Computed values

1. ordered Zn0.75Hg0.25S0.75Te0.125Se0.125 in No. 44: Stillinger-Weber (force field) cell volume per atom 22.6 A^3/atom
2. Cu3BaO4 in No. 65: MACE-MPA-0 (machine-learned potential) cell volume per atom 15.6 A^3/atom [lab value: volume = 14.80 Å³/atom (diffraction)]
3. AuAsTe in No. 8: PET-OMAD-S (machine-learned potential) cell volume per atom 23.3 A^3/atom
4. Sn2Fe2OsRuZr2 in No. 111: PBEsol cell volume per atom 15.6 A^3/atom
5. KAgO2 in Cmcm: r2SCAN cell volume per atom 18.6 A^3/atom
6. vanadium(III) oxyfluoride in No. 62: HSE06 cell volume per atom 9.9 A^3/atom
7. AlV4B5 in No. 38: PBEsol cell volume per atom 9.4 A^3/atom
8. tetragonal barium tungstate: PBEsol cell volume per atom 16.5 A^3/atom